Simulation summary

compound & symmetry & case & experiment & theory & remark & volume [Å³ per atom] \\
\hline
Cr1 N3 Ta1 W1 & P-6 & - & - & PBEsol & - & 10.3 \\
Co1 Ir2 Ni5 Si8 & Pm & at p = 6 GPa & - & PET-OMAD-S (machine-learned potential) & - & 12.1 \\
Ga4Al2P5As & Pmm2 & -1% uniaxial strain along [010] & - & GFN1-xTB (tight binding) & - & 22.1 \\
Pt3PdSi4 & Pmc21 & -0.5% uniaxial strain along [100] & - & SevenNet-l3i5 (machine-learned potential) & - & 15.3 \\
Al2 C4 Mo3 Ti3 & P-3m1 & - & - & PBE & - & 12.4 \\
Si2 Ti1 V1 & Pmmm & - & - & LDA & - & 13.1 \\
2H-WSe2 & P63/mmc & -0.8% biaxial strain in the (0001) plane & unstrained WSe2 (P63/mmc): volume = 20.26 Å³/atom (diffraction) & PET-OMAD-S+D3(BJ) (machine-learned potential) & - & 18.6 \\
As1 In4 P3 & P-4m2 & - & - & r2SCAN & - & 26.4 \\
Cd2 Se1 Te1 & P-6m2 & at p = 4.5 GPa & - & PET-MAD-S 1.6 (machine-learned potential) & - & 24.1 \\
O5 Sn1 W1 & I4mm & - & - & PBEsol & - & 18.7 \\
Al2 Ga1 In1 N4 & P3m1 & - & - & LDA & - & 11.6 \\
lithium metaborate (LiBO₂) & I-42d & -1.5% axial strain in the [001] direction & unstrained LiBO2 (P21/c): volume = 9.26 Å³/atom (diffraction) & PET-OMAD-S (machine-learned potential) & - & 7.1 \\
Ge3 Ni4 Si3 & P-6m2 & - & - & PBEsol & - & 13.7 \\
tetragonal hafnium(IV) oxide & - & - & HfO2 (P21/c): volume = 11.53 Å³/atom (diffraction) & WC & - & 10.9 \\
B1 O4 V1 & I-4 & at p = 2 GPa & - & PBE & - & 13.7 \\
NaFeMnO4 & Imma & - & - & PET-OMat-S (machine-learned potential) & - & 11.6 \\
trigonal tellurium & P3₁21 & - & volume = 33.77 Å³/atom (diffraction) & PBE+D3 & - & 33.7 \\
CuAu-I-type Ga₂AsSb & - & +1% axial strain in the [001] direction & - & PBE & - & 27.0 \\
Al1 As1 Sb2 Te5 & P3m1 & - & - & LDA & - & 28.2 \\
Cr1 Mo1 N2 & R-3m & - & - & PBE & not the ground state & 9.6 \\
C2 Ge2 Si3 Sn1 & Cm & +1% equibiaxial strain in (001) & - & PET-OMat-S (machine-learned potential) & - & 17.0 \\
rock-salt zirconium(III) nitride & - & - & volume = 11.99 Å³/atom (diffraction) & RPBE & - & 12.3 \\
cubic double perovskite Sr₂ZnMoO₆ & - & +2.25% equibiaxial strain in (110) & unstrained Sr2ZnMoO6 (I4/m): volume = 12.46 Å³/atom (diffraction) & MACE-MPA-0 (machine-learned potential) & - & 13.3 \\
Pb2SbNbO6 & Amm2 & - & - & MACE-MPA-0 (machine-learned potential) & doubtful: it relaxed to a cell whose proportions differ from the given one's by over 8% & 17.3 \\
dilithium oxide (Li₂O) & Fm-3m & at p = 4.5 GPa & Li2O (Fm-3m) at ambient pressure: volume = 8.19 Å³/atom (diffraction) & PBE & - & 8.1 \\
As2 Ga5 P1 Sb2 & R3m & - & - & PBE & - & 26.0 \\
Br3 Ga1 In3 & Pm-3m & - & - & PBE & - & 31.4 \\
hexagonal Li3Sb & P63/mmc & - & volume = 19.88 Å³/atom (diffraction) & PBE+D3(BJ) & - & 18.5 \\
Ca2 Ge1 Pd2 & Fdd2 & +0.5% equibiaxial strain in (100) & - & PBEsol & - & 21.1 \\
indium monobismuthide (InBi) & Pmmn & - & InBi (P4/nmm): volume = 29.88 Å³/atom (diffraction) & r2SCAN & - & 29.9 \\
Ca4 O5 Zn1 & I4/mmm & +0.8% axial strain in the [001] direction & - & PET-OMat-S (machine-learned potential) & - & 13.5 \\
Al4 Ba1 & I4/mmm & - & - & PBEsol & - & 22.9 \\